compound & symmetry & system & functional & average volume per atom [Å³ per atom] & expt. \\
\hline
rhombohedral Ga$_{2}$TeS & R3m, #160 & under uniaxial strain of -1% in the [1$\bar{1}$00] direction & HSE06+D3 & 26 & - \\
tetragonal Co$_{5}$Pt$_{2}$PdNi$_{2}$ & P4/mmm, #123 & - & MACE-MPA-0 (machine-learned potential) & 13 & - \\
trigonal AlP$_{2}$N$_{3}$ & P$\bar{3}$m1, #164 & - & rev-vdW-DF2 & 12 & - \\
tetragonal Ti$_{6}$ZnSn & P4/mmm, #123 & +0.75% (001) biaxial strain & PET-MAD-S 1.6 (machine-learned potential) & 17 & - \\
K4TlInCl6 & C2/m & - & DFT (r2SCAN) & 32 & - \\
cubic Fr$_{2}$NiF$_{6}$ & Fm$\bar{3}$m, #225 & -0.75% (001) biaxial strain & hybrid DFT (HSE06) & 21 & - \\
rhombohedral NbNi$_{4}$ & R$\bar{3}$m, #166 & - & PET-OMat-S (machine-learned potential) & 13 & - \\
tetragonal AgHg$_{5}$Cu & I4mm, #107 & - & DFT (r2SCAN) & 21 & - \\
tetragonal Li & I4/mmm, #139 & - & DFT (r2SCAN) & 21 & Li (Im-3m): volume = 21.61 Å³/atom (293 K, diffraction) \\
orthorhombic Mg$_{2}$AgF$_{5}$ & Cmcm, #63 & - & DFT (LDA) & 12 & - \\
rhombohedral Ba$_{2}$RuAu & R3m, #160 & - & PET-OMat-S (machine-learned potential) & 40 & - \\
hexagonal CsPbGeO$_{3}$F & P$\bar{6}$m2, #187 & - & DFT (PBEsol) & 21 & - \\